Simulation summary

SevenNet-l3i5 (machine-learned potential) run on potassium sodium chloride K2NaCl3 [P-3m1] finished: atomic volume = 29.1 Å^3/atom
PBEsol run on lithium silver gallium oxide LiAgGa2O4 [P3m1], ε_[0001] = +2.4%, uniaxial finished: atomic volume = 12.1 Å^3/atom
GFN1-xTB (tight binding) run on cobalt nickel silicide Co3NiSi8 [C2/m], ε_[100] = +2%, uniaxial finished: atomic volume = 14.0 Å^3/atom
PBE+U run on Tl3MnF6 [R-3] finished: atomic volume = 20.5 Å^3/atom
AM05 run on CdSnSbCl [Amm2] finished: ΔH_f = -0.25 eV per atom
PBEsol run on intermetallic Co3Al5 [Pm], biaxial ε_∥ = +2%, (001) plane finished: distance from aluminum to the furthest atom in its first coordination sphere = 2.857 Å, ε_⊥ (normal to the (001) plane) = -1.253 %
PET-OMAD-S (machine-learned potential) run on intermetallic AgZn3 [P-6m2], biaxial ε_∥ = +2.4%, (0001) plane finished: strain energy = 7.177 meV per atom, mean in-plane stress σ_∥ (positive = tensile) = 3.305 GPa
PBE+D3(BJ) run on vanadium platinum selenide VPtSe4 [C2/m] finished: ΔH_f = -0.44 eV per atom
PET-MAD-S 1.6 (machine-learned potential) run on ScBSe3 [I-4m2] finished: shear modulus (VRH average) = 43.16 GPa, Young's modulus (Voigt–Reuss–Hill average) = 109.5 GPa, stiffness matrix element C11 = 151.9 GPa, stiffness matrix element C12 = 70.55 GPa, stiffness matrix element C13 = 30.12 GPa, stiffness matrix element C33 = 148.1 GPa
GW (G0W0@PBE) run on rhombohedral perovskite KNbO3 finished: calculated E_gap = 3.64 eV
rSCAN run on TiNbCN [P3m1], lattice parameters set to TiMoCN values finished: calculated E_gap = 0.00 eV
vdW-DF2 run on Ru3Si [Fm-3m], on the lattice of Fe3Si finished: mean density of states in a window of roughly ±0.2 eV centred on E_F = 1.242 states/eV per atom, Fermi velocity averaged over the Fermi surface = 2.515 10⁵ m/s
PET-OMat-S (machine-learned potential) run on Ge3C5 [P-43m] finished: shear modulus (VRH average) = 185.4 GPa, Young's modulus (Voigt–Reuss–Hill average) = 425.6 GPa, stiffness matrix element C11 = 397.9 GPa, stiffness matrix element C12 = 103.3 GPa, stiffness matrix element C44 = 216.2 GPa, ν_VRH = 0.148
GFN1-xTB (tight binding) run on Ga4Al3As6P [I-4m2] finished: shear modulus (VRH average) = 30.59 GPa, Young's modulus (Voigt–Reuss–Hill average) = 78.52 GPa, stiffness matrix element C11 = 107.7 GPa, stiffness matrix element C12 = 27.99 GPa, stiffness matrix element C13 = 46.70 GPa, stiffness matrix element C33 = 85.80 GPa
PBE run on molybdenum tantalum selenide MoTaSe4, 2D slab finished: mean density of states in a window of roughly ±0.2 eV centred on E_F = 0.580 states/eV per atom
PBE run on scandium oxide Sc2O3 [R-3c], pressure: 6 GPa finished: conduction-band effective mass = 1.67 mₑ
PBE run on intermetallic Fe3Ni2 [C2/m], ε_[001] = -0.75%, uniaxial finished: magnetic moment per atom = 1.81 μ_B/atom [observed: unstrained Fe0.6Ni0.4 (alloy, Fm-3m): saturation moment per atom 1.8 μB (experimental value quoted from Swartzendruber et al.)]
LDA run on alpha-NaVO3 [C2/c], +1% biaxial strain in the (100) plane, other dimensions held finished: calculated min. direct gap = 3.146 eV [observed: unstrained NaVO3 (C2/c): band gap 3.1 eV (powder, 295 K, diffuse reflectance)]
PBE+D3(BJ) run on WSeS [P-6m2], biaxial ε_∥ = -1.2%, (0001) plane finished: lattice constant a = 3.177 Å, c-axis length = 25.05 Å, mass density = 8.944 g/cm^3, mean distance to the closest neighbouring atom = 2.455 Å, d_min(Se–first shell) = 2.519 Å, distance from selenium to the furthest atom in its first coordination sphere = 2.525 Å
PET-MAD-S 1.6 (machine-learned potential) run on ordered Hf0.5Ti0.5Ge [Cmmm] (remark: without LO-TO splitting) finished: highest optical phonon frequency at Γ = 266 1/cm
PBEsol run on In4NP2As [R3m] finished: calculated E_gap = 0.00 eV
PBE run on Ge3Si2 [R3m], -2.4% biaxial strain in the (0001) plane (remark: doubtful: the gap is so narrow that the bands may be inverted) finished: directionally averaged hole effective mass (harmonic mean) = 0.113 mₑ
PBE run on Pr3Co3Ga [Cmcm] finished: atomic volume = 20.9 Å^3/atom
PBE run on samarium iron germanide Sm3Fe6Ge2 [Im-3m] finished: atomic volume = 16.6 Å^3/atom
LDA run on ordered In0.5Al0.5P [P3m1], ε_[1-100] = +3%, uniaxial finished: directionally averaged hole effective mass (harmonic mean) = 0.234 mₑ
PBE run on vanadium platinum nickel silicide V2PtNiSi4 [Pm] (remark: doubtful: it includes the strain energy of another functional's geometry) finished: ΔH_f = -0.32 eV per atom
LDA run on gallium antimonide GaSb finished: atomic volume = 27.6 Å^3/atom
LDA run on Pb3CGe2 [P3m1] finished: atomic volume = 26.8 Å^3/atom
PBEsol run on MgCd2SSe2 [P-3m1] (remark: doubtful: the gap is so narrow that the bands may be inverted) finished: directionally averaged hole effective mass (harmonic mean) = 0.382 mₑ
PBE run on TaAl [P4/mmm] finished: mass density = 10.27 g/cm^3, mean distance to the closest neighbouring atom = 2.835 Å, lattice constant a = 2.835 Å, c-axis length = 4.185 Å, minimum nearest-neighbour distance for Al = 2.835 Å
PBE run on GaScO3 [R3c], -0.8% uniaxial strain along [11-20] finished: strain energy = 0.489 meV per atom, σ_uniaxial (tensile > 0) = -1.634 GPa
MACE-MPA-0 (machine-learned potential) run on MgZn5O6 [Cm], -1% uniaxial strain along [100] finished: strain energy = 0.435 meV per atom, σ_uniaxial (tensile > 0) = -1.119 GPa